First-principles data

Crystal, Symmetry, System, Method, Remark, Calculated VBM–CBM gap [eV], experiment
ordered In0.5Ga0.25Al0.25As0.75P0.25, "Cm, no. 8", -, PBE0@PBE, -, 1.87, -
Al2YLaO6, "R32, no. 155", +1% biaxial strain in the (0001) plane, PBE, -, 4.50, -
SnSi11, "P3m1, no. 156", -2.25% biaxial strain in the (0001) plane, LDA, -, 0.00, -
WAu2S4, "P-42m, no. 111", "+3% uniaxial strain along [110], other dimensions held", GW (G₀W₀@PBEsol), -, 1.42, -
RuBiO3, "R3c, no. 161", "+1.5% biaxial strain in the (0001) plane, other dimensions held", PBE, -, 0.00, -
Ge5Si3, P3m1, -, PBE0, "doubtful: the step to a band edge, which was taken from another method's bands, may not hold here", 1.48, -
Nb2AlC MAX phase, P63/mmc, -3% biaxial strain in the (11-20) plane, PBEsol, -, 0.00, "unstrained Nb2AlC (MAX phase, P63/mmc): band gap 0 eV (a metal, no gap)"
BaAl4, I4/mmm, -, LDA (VWN), -, 0.00, -
In2ZnGeO6, "P-6m2, no. 187", -, PBE0, -, 0.00, -
InNi2Mg, "Fm-3m, no. 225", on the lattice of MgAg2In, WC, -, 0.00, -
NiFe, Imma, -, RPBE, -, 0.00, -
Cs6OCl4, "R-3c, no. 167", -, RPBE, -, 2.54, -
AgZr2, "I4/mmm, no. 139", at 1.5 GPa, r2SCAN, -, 0.00, -
ordered Si1.5Ge1.5N4, "R3, no. 146", -, HSE06@PBE, -, 4.33, -
C40 tungsten disilicide, -, +0.75% biaxial strain in the (10-10) plane, PBEsol, -, 0.00, "WSi2 (hexagonal, P6222): band gap 0.4 eV (film, thermal gap from intrinsic region above 800 K, metastable phase, sheet resistivity vs temperature)"
AlGa5P6, "P3m1, no. 156", +6.75% shear strain between [0001] and [1-100], HSE06@PBE, -, 1.68, -
InSc3O6, Cm, +3.6% biaxial strain in the (010) plane, r2SCAN0, -, 5.82, -
InGa2P3, I-4m2, +2.25% shear strain between [100] and [001], PBEsol, -, 1.11, -
A15 AlMo3, "Pm-3n, no. 223", +2.4% biaxial strain in the (001) plane, PBEsol, -, 0.00, "unstrained AlMo3 (Pm-3n): band gap 0 eV (a metal, no gap)"
Ti2BiKO6, "Fm-3m, no. 225", -, HSE06+D3(BJ)-ATM, -, 2.85, "K0.5Bi0.5TiO3 (alloy, P4mm): optical gap 3.01 eV (ceramic, direct, UV-visible)"
t-hafnia, -, -, HSE06@PBE, -, 6.48, HfO2 (phase not stated): band gap 5.5 eV
alpha-quartz germania, -, +1.5% uniaxial strain along [11-20], LDA, -, 3.05, "unstrained GeO2 (hexagonal, quartz type, P3121): band gap 6.6 eV"
beta-tin silicon, -, +4.5% uniaxial strain along [110], GFN1-xTB (tight binding), -, 0.00, "unstrained Si (cubic, Fd-3m): band gap 1.11 eV"
ordered Ga0.75Al0.25P, "Cm, no. 8", -, PBEsol+D3(BJ), -, 1.48, -
HfPbLa2O6, "R-3, no. 148", +3% biaxial strain in the (0001) plane, HSE03, -, 3.24, -
Tl3AgNa4, "P-4m2, no. 115", -, SCAN, -, 0.00, -
PbSiC2, "P3m1, no. 156", "-3% biaxial strain in the (0001) plane, other dimensions held", HSE06@PBE, -, 1.26, -
Cs3Bi, Fm-3m, at 2 GPa, GW (G₀W₀@LDA), -, 1.46, Cs3Bi (phase not stated) at ambient pressure: band gap 0.55 eV
Hf3Ge3Si6N16, P1, -, SCAN, -, 3.36, -
Zr3Sn3N8, R-3m, -, PBE, -, 1.79, -
ZrLu2N2S2, "P-6m2, no. 187", on the lattice of Y2ZrN2S2, PBE0@PBE, -, 2.68, -
NiFe7, "Im-3m, no. 229", +1.6% biaxial strain in the (111) plane, PBE, -, 0.00, -